compound  space group  system  functional  remark  result  observed
KTlInTaSe4  I222  -  N12  doubtful  directional harmonic mean hole mass ⟨1/m_h*⟩⁻¹ 0.899 m0  -
tetragonal GaMo2Ta  P4/mmm  -  MS-PBEl  -  ΔE_f -0.08 eV atom⁻¹  -
tetragonal magnesium sulfate (MgSO4)  I-4  [001] axis strained uniaxially by -1%  OFR2  -  cell volume per atom 16.0 Å³ per atom  unstrained MgSO4 (Pnma): volume = 11.35 Å³/atom (293 K, diffraction)
tetragonal GaInNa2Te4  I-4  -  WC  -  directional harmonic mean hole mass ⟨1/m_h*⟩⁻¹ 0.391 m0  -
Ga3P2Sb  P3m1  -  DFT-PBEsol  -  lowest zone-center optical phonon frequency (negative if imaginary) 48.29 cm⁻¹; Tr(κ_L)/3 at room temperature 20.93 W/m-K; κ_L perpendicular to c at room temperature 23.70 W/m-K; c-axis lattice thermal conductivity at room temperature 15.39 W/m-K; orientation-averaged phonon thermal conductivity at room temperature for isotopically pure material 21.58 W/m-K  -
hexagonal C2NbV  P-6m2  -  r2SCAN+SOC  -  cell volume per atom 11.9 Å³ per atom  -
monoclinic CGe3HfPbSi2  Cm  -  hybrid DFT (HSE06)  -  cell volume per atom 20.8 Å³ per atom  -
Mg3Zn2S5  I-4m2  -  DFT (r2SCAN)  -  calculated lowest direct bandgap 3.362 eV  -
rhombohedral strontium nitride hydride (Sr2NH)  R3m  -  DD-RSH-CAM  -  calculated band-gap energy 3.27 eV  -
RuIn2  P4/mmm  -  DFT (r2SCAN)  -  product of resistivity and electron mean free path in the ab plane 10.97 10⁻¹⁶ Ω m²; ρ_0λ along c 14.79 10⁻¹⁶ Ω m²  -
tetragonal HgNa2Te2  I4/mmm  -  N12  doubtful  mean clamped-ion dielectric constant 5.154; directionally averaged long-wavelength refractive index 2.270  -
monoclinic Ga2Ge3La4Pb3  C2  -  DFT-PBEsol  -  ΔE_f -0.55 eV atom⁻¹  -
Si5C  I-4m2  -  DFT (r2SCAN)  -  cell length a 3.579 Å; cell length c 15.42 Å; crystallographic density D_x 2.563 g/cm³; average nearest-neighbor distance 2.167 Å; shortest Si–neighbor distance in the first coordination shell 2.050 Å; first-shell Si bond distance (max.) 2.294 Å  -
tetragonal CHfN3Ti3  P4mm  -  DFT (r2SCAN)  -  cell volume per atom 10.3 Å³ per atom  -
monoclinic hafnium(IV) nitride (Hf3N4)  C2/m  biaxial ε_∥ = -2.25%, (001) plane  DFT-PBEsol  -  cell volume per atom 12.5 Å³ per atom  unstrained Hf3N4 (I-43d): volume = 10.75 Å³/atom (diffraction)
rhombohedral Ga4In3P7  R3m  -  DFT-PBEsol  -  cell volume per atom 22.3 Å³ per atom  -
rhombohedral CaMnO6Si2  R-3  [11-20] axis strained uniaxially by -3%  DFT (LDA)  -  magnetic moment 0.50 Bohr magnetons per atom  -
cubic Ag3Mg4PtSb4  P-43m  -  PET-OMAD-S (machine-learned potential)  -  G_VRH 20.68 GPa; polycrystalline Young's modulus (Hill) 56.30 GPa; highest Γ-point phonon frequency of the simulation cell 230.6 cm⁻¹; ΔE_mix vs. F-43m MgPtSb and F-43m MgAgSb 1.347 meV per atom; polycrystalline Poisson's ratio ν (Hill average) 0.361; aggregate compressional wave velocity V_P 3.708 km s⁻¹  -
orthorhombic SeSnSr2Te3  Ama2  -  N12  -  calculated lowest direct bandgap 1.234 eV  -
wolframite-type scandium niobate  -  uniaxial strain ∥ [001]: +2%, transverse dimensions constant  AK13  -  calculated lowest direct bandgap 3.682 eV  unstrained ScNbO4 (monoclinic wolframite-type, P2/c): band gap = 4.8 eV (powder, UV-vis diffuse reflectance)
cadmoselite (cadmium selenide)  -  +2.25% [1-100]/[0001] shear strain  hybrid DFT (HSE06)  -  calculated lowest direct bandgap 1.552 eV  unstrained CdSe (P63mc): band gap = 1.74 eV (300 K)
PdIn  Pm-3m  +0.8% uniaxial strain along [110]  hybrid DFT (HSE06)  -  cell volume per atom 17.5 Å³ per atom  -
monoclinic Pt2S6V  C2/m  with the lattice vectors of SnPt2S6  r2SCAN+D3(BJ)  doubtful: the run may have ended in a false, metastable or unconverged electronic or spin state; without LO-TO splitting  highest phonon wavenumber at q = 0 (without LO–TO splitting) 340 cm⁻¹  -
rhombohedral BHf2Se  R3m  with the lattice vectors of Hf2CSe  TM  -  N(E) within ~0.2 eV of E_F 0.407 states/eV per atom; ⟨v_F⟩ 4.492 10⁵ m/s  -